Calculated properties

K2LiSb (space group R3m) by PBEsol (remark: without LO-TO splitting) -> ω_max(Γ) 262 cm⁻¹
L21 TaNi₂Al, +1% biaxial strain in the (001) plane, other dimensions held by EAM (force field) (remark: without LO-TO splitting) -> ω_max(Γ) 264 cm⁻¹
Na2InScSeS3 (space group Pm) by MACE-MPA-0 (machine-learned potential) (remark: without LO-TO splitting) -> ω_max(Γ) 280 cm⁻¹
Ca2V2O7 (space group P-1), +3% uniaxial strain along [010] by r2SCAN (remark: without LO-TO splitting) -> ω_max(Γ) 928 cm⁻¹
Bi1 In2 Sb1 Se4 (space group P2/m, no. 10) by PBEsol (remark: without LO-TO splitting) -> ω_max(Γ) 136 cm⁻¹
In4 N1 P2 Sb1 (space group P3m1, no. 156) by PET-OMat-S (machine-learned potential) (remark: without LO-TO splitting) -> ω_max(Γ) 476 cm⁻¹
C5 Ge1 Si5 Sn1 (space group P3m1, no. 156) by PBEsol (remark: without LO-TO splitting) -> ω_max(Γ) 867 cm⁻¹
Au2 Pt3 Rh3 Zn4 (space group I4/mmm, no. 139), -2.4% uniaxial strain along [001], other dimensions held by SevenNet-0 (machine-learned potential) (remark: without LO-TO splitting) -> ω_max(Γ) 215 cm⁻¹
NbZrCN (space group R3m) by PBEsol (remark: without LO-TO splitting) -> ω_max(Γ) 628 cm⁻¹
Br2 Ca1 H4 Se2 (space group C2/m, no. 12) by r2SCAN (remark: without LO-TO splitting) -> ω_max(Γ) 2368 cm⁻¹
CaVO3 (space group Cmcm) by PBEsol (remark: without LO-TO splitting) -> ω_max(Γ) 928 cm⁻¹
Ga3Al3P2Sb4 (space group P3m1), -1.5% uniaxial strain along [11-20] by PBEsol (remark: without LO-TO splitting) -> ω_max(Γ) 416 cm⁻¹
Al4 As2 P1 Sb1 (space group R3m, no. 160), at 3 GPa by r2SCAN (remark: without LO-TO splitting) -> ω_max(Γ) 450 cm⁻¹
CuC₂NH₂Br (space group P1̄, no. 2), +2.4% biaxial strain in the (010) plane, other dimensions held by rVV10 (remark: without LO-TO splitting) -> ω_max(Γ) 3105 cm⁻¹
anti-CdI2-type Ti2O (space group P-3m1), +2% uniaxial strain along [1-100], other dimensions held by HISS (remark: without LO-TO splitting) -> ω_max(Γ) 498 cm⁻¹
Ag1 Rb1 Se1 (space group P6₃/mmc, no. 194) by PET-OMat-S+D3(BJ) (machine-learned potential) (remark: without LO-TO splitting) -> ω_max(Γ) 155 cm⁻¹
Ga1 Hf2 N1 (space group P6₃/mmc, no. 194), +1.5% uniaxial strain along [1-100] by PET-OMat-S (machine-learned potential) (remark: without LO-TO splitting) -> ω_max(Γ) 534 cm⁻¹
Cs2 S3 Te1 Y2 (space group P3m1, no. 156) by r2SCAN (remark: without LO-TO splitting) -> ω_max(Γ) 286 cm⁻¹
TiRh7 (space group Fm-3m), +3% biaxial strain in the (001) plane, other dimensions held by PET-MAD-S 1.6 (machine-learned potential) (remark: without LO-TO splitting) -> ω_max(Γ) 211 cm⁻¹
Cl6 Cs2 Ir1 Na1 (space group Fm3̄m, no. 225), -0.8% uniaxial strain along [110] by PBEsol (remark: without LO-TO splitting) -> ω_max(Γ) 336 cm⁻¹
Ge2 Si3 Sn5 (space group R3m, no. 160), at 3 GPa by PET-MAD-S 1.6 (machine-learned potential) (remark: without LO-TO splitting) -> ω_max(Γ) 410 cm⁻¹
MgCu2GeSe4 (space group I-42m), +3% uniaxial strain along [001] by PET-OMat-S (machine-learned potential) (remark: without LO-TO splitting) -> ω_max(Γ) 286 cm⁻¹
Al2 N6 Sc3 Y1 (space group P2/m, no. 10) by SevenNet-0+D3(BJ) (machine-learned potential) (remark: without LO-TO splitting) -> ω_max(Γ) 765 cm⁻¹
Co1 Ti1 Zn1 (space group Cmcm, no. 63), on the lattice of ZrCoZn by MACE-MPA-0 (machine-learned potential) (remark: without LO-TO splitting) -> ω_max(Γ) 247 cm⁻¹
Bi1 Nb1 O4 (space group P2/c, no. 13), on the lattice of InNbO4 by SevenNet-0+D3(BJ) (machine-learned potential) (remark: without LO-TO splitting) -> ω_max(Γ) 790 cm⁻¹; vs expt.: unstrained Bi1 Nb1 O4 (Pnna): highest zone-centre phonon 894 cm⁻¹ (powder, Raman scattering at room temperature)
Hf1 O2 (space group C2/m, no. 12) by PBEsol (remark: doubtful: two programs disagree under PBEsol; without LO-TO splitting) -> ω_max(Γ) 848 cm⁻¹; vs expt.: Hf1 O2 (P21/c): highest zone-centre phonon 773 cm⁻¹ (Raman scattering)
TiCoNiGa (space group I-4m2), at 4 GPa by r2SCAN (remark: without LO-TO splitting) -> ω_max(Γ) 316 cm⁻¹
Al2 Ca2 Cd3 Ga2 Zn1 (space group C2, no. 5), +2.25% shear strain between [001] and [010] by r2SCAN (remark: without LO-TO splitting) -> ω_max(Γ) 264 cm⁻¹
Ge1 S2 (space group Ibam, no. 72), on the lattice of SiS2 by HSE06+D3 (remark: without LO-TO splitting) -> ω_max(Γ) 482 cm⁻¹
InAl3AsSb3 (space group R3m) by PET-OMAD-S (machine-learned potential) (remark: without LO-TO splitting) -> ω_max(Γ) 344 cm⁻¹
As1 In4 P1 Sb2 (space group Pmm2, no. 25), +1% biaxial strain in the (001) plane, other dimensions held by PBEsol (remark: without LO-TO splitting) -> ω_max(Γ) 271 cm⁻¹
Ca1 Cl3 In1 (space group Cmcm, no. 63) by LDA (remark: without LO-TO splitting) -> ω_max(Γ) 280 cm⁻¹